Simulation summary

- Ba3ThSe7 (Imm2): BLYP formation energy -1.71 eV/atom
- BiMg2VO6 (Pnma): r2SCAN meta-GGA static dielectric constant 12.1
- zinc-blende AlP (F-43m), on the r2SCAN structure: r2SCAN with independent particles and r2SCAN's gap, at long wavelengths refractive index 2.76, birefringence 0.000; vs expt.: refractive index = 3 (zincblende, 298 K)
- orthorhombic LaFeO3 (Pnma, no. 62): BEEF-vdW spin moment of Fe 3.64 μB; vs expt.: ordered moment = 4.6 μB (orthorhombic perovskite, for Fe)
- B2 TiRu (Pm-3m, no. 221): r2SCANh volume 14.3 Å³/atom; vs expt.: volume = 14.42 Å³/atom (diffraction)
- AlB2-type CrB2 (P6/mmm, no. 191): r2SCAN meta-GGA lattice constant c 3.086 Å; vs expt.: c = 3.071 Å (hexagonal)
- skutterudite CoAs3 (Im-3, no. 204): revPBE+D3 (remark: without LO-TO splitting) highest zone-center phonon frequency 341 cm-1
- KOH (P21/c, no. 14): DFT (PBEsol) computed band gap 3.89 eV
- BaMnO3 (P63mc, no. 186): r2SCAN+D3 formation energy -2.67 eV/atom
- Y3Fe5O12 garnet: revPBE+D3 static dielectric constant 25.9; vs expt.: static permittivity = 16 (garnet, ceramic, over 97% dense)
- L12 LuPt3: vdW-DF-cx net magnetic moment 0.00 μB/atom
- iridarsenite (IrAs2) (P21/c, no. 14): vdW-DF2 volume 20.0 Å³/atom; vs expt.: volume = 17.34 Å³/atom (diffraction)